## (11-20) Ge5Si surface (P3m1), 8.1 Å film, hydrogen-capped
r2SCAN results
electron affinity: 3.3 eV

## (110) zinc-blende GaSb surface, 17.6 Å film
r2SCAN results
electron affinity: 4.1 eV
measured: electron affinity 4.06 eV (single crystal, (110) face, photoelectric threshold minus gap)

## Ag2Ti2SiGe (Pmn21), (100) surface, 5.7 Å film
LDA results
work function: 4.6 eV

## MoN (P63/mmc), neutral vacancy on the nitrogen sublattice, 32-atom cell
PBE results
mean outward shift of the defect site's first shell of neighbours: -0.001 Å
largest shift of a host atom: 0.062 Å

## TiTaNbC3 (P-3m1), Sc substituting for Ta (site 2 of 2), 25% Sc
PBEsol results
density of states within about 0.4 eV of the Fermi level: 0.289 states/eV per atom

## Al3S4 (Fd-3m), neutral Al vacancy (6-fold site), 56-atom cell, Al-rich
AM05 results
remark: doubtful
defect formation energy: -1.4 eV

## TiPtSe2Te2 (P3m1), sheet, 1 layer
PBE results
density of states within about 0.2 eV of the Fermi level: 0.378 states/eV per atom

## MgZnTe2 (R3m), (11-20) surface, 4.4 Å film
PBEsol results
electron affinity: 3.1 eV

## (110) Fe2Co3Ga surface (P4/mmm), 4.0 Å film
PBEsol results
surface energy: 2.2 J/m2

## monoclinic GeP (C2/m), 2D sheet, 1 layer
PBE0@PBE results
theoretical smallest direct gap: 3.270 eV
measured: bulk GeP (C2/m): band gap 0.9 eV

## (100) Ni2GeSi surface (Pmn21), 10.1 Å film
PBEsol results
mean distance to the nearest neighbour: 2.278 Å
distance between the film's outermost nuclei: 8.563 Å
shortest distance between two atoms: 2.224 Å

## tetragonal WSi2 (I4/mmm)
PBEsol results
volume: 13 Å³/atom
measured: volume 13.48 Å³/atom (diffraction)

## Sr2ZrSnO6 (Fm-3m)
LDA results
bulk modulus: 175 GPa

## (111) C surface (Fd-3m), 16.5 Å film, hydrogen-capped
PET-OMat-S (machine-learned potential) results
surface energy relative to the bulk and H2 molecules: -1.003 J/m²

## Si8O15N (C2)
PBE+D3(BJ) results
theoretical widest gap near the Fermi level: 5.085 eV
theoretical gap between filled and empty levels: 1.027 eV

## β-Ga2O3 (C2/m)
PBEsol results
remark: doubtful: it includes the strain energy of another functional's geometry
energy of formation: -1.9 eV/atom
measured: formation enthalpy -1089.1 kJ/mol (monoclinic, 298 K)

## (10-10) PbSnS2 surface (R-3m), 4.8 Å film
PBEsol results
ionization energy: 5.0 eV

## Zr3NbC4 (R-3m), neutral vacancy on the carbon sublattice (next to 3 Nb and 3 Zr), 32-atom cell
PBE results
density of states within about 0.4 eV of the Fermi level: 0.263 states/eV per atom

## Mg2GeO4 (I-42d)
rigid-ion Morse (force field) results
shear modulus (Hill average): 31.61 GPa
Young's modulus (Hill average): 86.08 GPa
elastic constant C11: 118.1 GPa
elastic constant C12: 80.78 GPa
elastic constant C13: 110.4 GPa
elastic constant C33: 160.8 GPa
measured: Mg2GeO4 (spinel, Fd-3m): shear modulus 110 GPa (single crystal, 298 K)

## TaNb2N3 (P-6m2), phosphorus substitutional on nitrogen (next to 6 Nb), 1 in 12
PBEsol results
lattice constant a: 2.969 Å
lattice constant c: 8.700 Å
mean distance from the doped site to its 6 nearest neighbours: 2.336 Å
change in volume per atom: 3.932 %

## In3P2As (Cm)
PBEsol results
lattice constant a: 15.55 Å
lattice constant b: 4.192 Å
lattice constant c: 9.997 Å
density: 5.095 g/cm³
mean distance to the nearest neighbour: 2.555 Å
β of the conventional cell: 105.7 °

## half-Heusler VFeSb
MACE-MPA-0 (machine-learned potential) results
volume: 16 Å³/atom

## ZrTi2N3 (P-3m1)
PBEsol results
density of states within about 0.4 eV of the Fermi level: 0.372 states/eV per atom

## TiW (Cmmm), Hf substituting for Ti, 12.5% Hf
LDA results
density of states within about 0.4 eV of the Fermi level: 1.186 states/eV per atom